* Li$_{4}$TiS$_{4}$ [I$\bar{4}$], ISPIN = 1: r2SCAN+rVV10 volume 19.3 Å³/atom
* TiOBr$_{2}$ [C2/m]: HSE06+D3 volume 21.0 Å³/atom
* Cu2SiSe3 [Cc]: r2SCAN+rVV10 volume 20.4 Å³/atom
* PtTi$_{2}$Te$_{4}$ [C2/m]: r2SCAN+rVV10 volume 23.8 Å³/atom
* SrO$_{2}$ [I4/mmm]: r²SCAN volume 13.9 Å³/atom; vs experiment: volume 13.76 Å³/atom (diffraction)
* CsCl-type AuZn: r²SCAN volume 15.6 Å³/atom; vs experiment: volume 15.58 Å³/atom (diffraction)
* LaPtCuSn$_{2}$ [P4/nmm]: r²SCAN volume 22.2 Å³/atom
* Na$_{4}$Mg$_{3}$ZnH$_{12}$ [P$\bar{1}$]: r²SCAN volume 10.6 Å³/atom